Stillinger-Weber (force field) run on ZnCdSeTe (No. 160), (10-10) in-plane biaxial strain of -2.4% (remark: without LO-TO splitting) finished: ω_max(Γ) = 305 1/cm
GFN1-xTB (tight binding) run on boron nitride (No. 187), uniaxial [11-20] strain of -1% (remark: without LO-TO splitting) finished: ω_max(Γ) = 1283 1/cm [expt.: unstrained BN (hexagonal, AA' stacking, P63/mmc): highest zone-centre phonon 1367 cm⁻¹ (infrared spectroscopy)]